compound	symmetry	method	volume [Å³ per atom]	expt.
CsH	P63/mmc	PET-OMAD-S+D3(BJ) (machine-learned potential)	27	CsH (Fm-3m): volume = 32.40 Å³/atom (diffraction)
ordered Sr3In0.5Al0.5	I4/mmm, #139	GGA-PBEsol	41	-
Pt1 Sn3 Sr1	Fmm2, #42	GGA-PBEsol	26	-
C1 Ge3 Sn2	Cm, #8	PET-MAD-S 1.6 (machine-learned potential)	22	-
ordered Cd0.8Zn0.2Se0.4Te0.6	Imm2, #44	HSE	31	-
TiPtSe4	C2/m	optB88-vdW	22	-
Al1 La2 Pd6	P-3m1, #164	PET-OMat-S (machine-learned potential)	19	-
Cd3ZnHg2O6	C2/m	r²SCAN	14	-